Zn2SrP2 [I4/mmm] by TM → formation energy -0.64 eV/atom
Pt4Ti2HfP4 [I-42m] by HSE → computed band gap 1.53 eV
ordered K0.5Li0.5CuSe [C2/m] by r²SCAN → highest zone-centre vibration of the computed cell 286.0 cm⁻¹
AuCs [Cmcm] by vdW-DF-cx → volume 37.2 Å³/atom; vs observed: AuCs (Pm-3m): volume 38.71 Å³/atom (diffraction)
GaAuSe2 [P4_2/m] by r²SCAN → mean electron effective mass 0.76 m_e
Ag2Sr2AsPO8 [Amm2] by HSE → volume 14.8 Å³/atom
RuMoNbZr [F-43m] by r²SCAN → phonon-limited resistivity at 300 K 18.8 μΩ cm
ordered Hf1.5Zr0.5ZnIn [I4mm] by DFT-LDA (remark: doubtful: it includes the strain energy of another functional's geometry) → energy of mixing from Zr2ZnIn and Hf2ZnIn in the P4/mmm structure -1.457 meV/atom